crystal; space group; measured; theory; remark; computed energy band gap [eV]
Ac₄GeSe₃; I4/mmm, no. 139; -; r2SCAN; -; 0.00
soda niter (sodium nitrate); -; -; HSE06; -; 5.20
Ga₂Te₂Se; Cc, no. 9; Ga2Te2Se (defect zincblende, vacancies without long-range order, F-43m): band gap 1.27 eV (optical transmission and reflectance); r2SCAN+rVV10; -; 1.58
CdSbO3; R3; -; HSE06; -; 2.21
B20 ruthenium monosilicide; -; band gap 0.26 eV (electrical transport); r2SCAN; -; 0.29
TmRuZn; Pnma, no. 62; -; r2SCAN; 4f levels left out; 0.00
Rb₅CuO₂S; P4/mmm, no. 123; -; HSE06; -; 2.36
Zr5Pt3; P63/mcm; band gap 0 eV (a metal, no gap); r2SCAN; -; 0.00
ordered Sc₀.₅Ga₀.₅N; Pmc2₁, no. 26; -; HSE06; -; 3.66
Ca₃Sn₂O₇; Cmc2₁, no. 36; -; r2SCANh; -; 4.43
Bi₂AlSe₄Br; C2/m, no. 12; -; HSE06; -; 1.88
LaNiI; P3̄m1, no. 164; -; HSE06; -; 0.32